Calculated properties

According to r²SCAN, Cu3NbTe2Se2 in Cmm2 has a r2SCAN Boltzmann-transport lattice thermal conductivity κ_l along the best-conducting direction at room temperature of 4.98 W m-1 K-1.
Measurements on CeAuCd (P-62m) find a volume of 24.18 Å³/atom (diffraction). At the r²SCAN level, CeAuCd in P-62m shows a volume per atom of 24.6 Å³/atom.
According to r²SCAN+U, MgV3O9 in C2/c has a theoretical density of 2.58 g/cm^3 and an energy above the convex hull of competing phases of 125 meV/atom.
At the DD-r²SCANH with spin-orbit coupling level, SrNb6O16 in Amm2 shows a calculated band gap of 3.58 eV.